Computed values

As measured, CsZr2(PO4)3 (R-3c) has a volume of 14.69 Å³/atom (diffraction). r2SCAN meta-GGA gives NASICON-type CsZr2(PO4)3 a volume per atom of 14.9 Å³/atom.
r2SCAN meta-GGA predicts that KPtAgH6 (P312, trigonal) has a volume per atom of 13.3 Å³/atom.
r2SCAN meta-GGA predicts that La2Ni4GaAs3 (P-4m2, tetragonal) has a volume per atom of 16.9 Å³/atom.
r2SCAN meta-GGA gives Ca3Ni4Sn2 (C2/m, monoclinic) a volume per atom of 20.3 Å³/atom.
r2SCAN meta-GGA predicts that Rb2Li3GaS4 (Ibam, orthorhombic) has a volume per atom of 22.2 Å³/atom.
r2SCAN meta-GGA predicts that La6HgGe2S14 (P3, trigonal) has a volume per atom of 24.0 Å³/atom.
In experiments on Na2CdGe2S6 (Cc), the volume is 23.99 Å³/atom (296 K, diffraction). r2SCAN meta-GGA gives Na2CdGe2S6 (Cc, monoclinic) a volume per atom of 24.4 Å³/atom.
r2SCAN meta-GGA predicts that RbK2Rh3F12 (R-3m, rhombohedral) has a volume per atom of 15.9 Å³/atom.
r²SCAN+rVV10 gives BaHI2 (C2/m, monoclinic) a volume per atom of 38.6 Å³/atom.
r²SCAN+rVV10 gives Bi6SnTe10 (R-3m, rhombohedral) a volume per atom of 34.6 Å³/atom.
r2SCAN meta-GGA gives TbAsS (Pnma, orthorhombic) a volume per atom of 20.9 Å³/atom.
r2SCAN meta-GGA predicts that YbAl2As2O7 (R32, rhombohedral) has a volume per atom of 14.4 Å³/atom.
r2SCAN meta-GGA predicts that MnPaTeS2 (P2_1/m, monoclinic) has a volume per atom of 24.0 Å³/atom.
r2SCAN meta-GGA predicts that DyTiO3Cl (C2/m, monoclinic) has a volume per atom of 14.8 Å³/atom.
r2SCAN meta-GGA predicts that BaSrNi2 (Amm2, orthorhombic) has a volume per atom of 27.7 Å³/atom.
r2SCAN meta-GGA gives Mg3Au4Ga2 (C2/m, monoclinic) a volume per atom of 17.9 Å³/atom.
r²SCAN+rVV10 predicts that Rb3Pb2NpSe6 (C2/m, monoclinic) has a volume per atom of 31.9 Å³/atom.
r²SCAN+rVV10 predicts that NH4In(C2O4)2·2H2O (P6_222, hexagonal) has a volume per atom of 11.0 Å³/atom.
r2SCAN meta-GGA predicts that MgRh6SiSb3 (P-6m2) has a volume per atom of 16.7 Å³/atom.
r2SCAN meta-GGA predicts that Sr2Cu15Ga2 (R-3m) has a volume per atom of 14.4 Å³/atom.
r2SCAN meta-GGA predicts that La9InAl2 (P4/mmm, tetragonal) has a volume per atom of 31.6 Å³/atom.
r²SCAN+rVV10 gives Sc3SeI4Br3 (P3m1) a volume per atom of 32.9 Å³/atom.
r2SCAN meta-GGA predicts that Zr3AsP2 (P6_3/mmc, hexagonal) has a volume per atom of 19.2 Å³/atom.
r2SCAN meta-GGA gives NaNdCu2F8 (I422, tetragonal) a volume per atom of 12.9 Å³/atom.
r2SCAN meta-GGA gives Ca2AuAl (P21/m) a volume per atom of 27.0 Å³/atom.
r2SCAN meta-GGA gives Tm4Os7Ge6 (Im-3m) a volume per atom of 16.6 Å³/atom.
r2SCAN meta-GGA predicts that CmTiO4 (P2/c, monoclinic) has a volume per atom of 12.1 Å³/atom.
r²SCAN+U gives Co3P6O20 (C2221) a volume per atom of 14.0 Å³/atom.
r2SCAN meta-GGA predicts that Cu2Zn6Al (C2/m, monoclinic) has a volume per atom of 13.9 Å³/atom.
r2SCAN meta-GGA predicts that Cs3AuSi4 (Pmmn) has a volume per atom of 35.5 Å³/atom.
r2SCAN meta-GGA gives CaRuRh2Ga4 (R-3m) a volume per atom of 16.8 Å³/atom.
r²SCAN+U gives KFePO4 (P2_1/c, monoclinic) a volume per atom of 14.7 Å³/atom.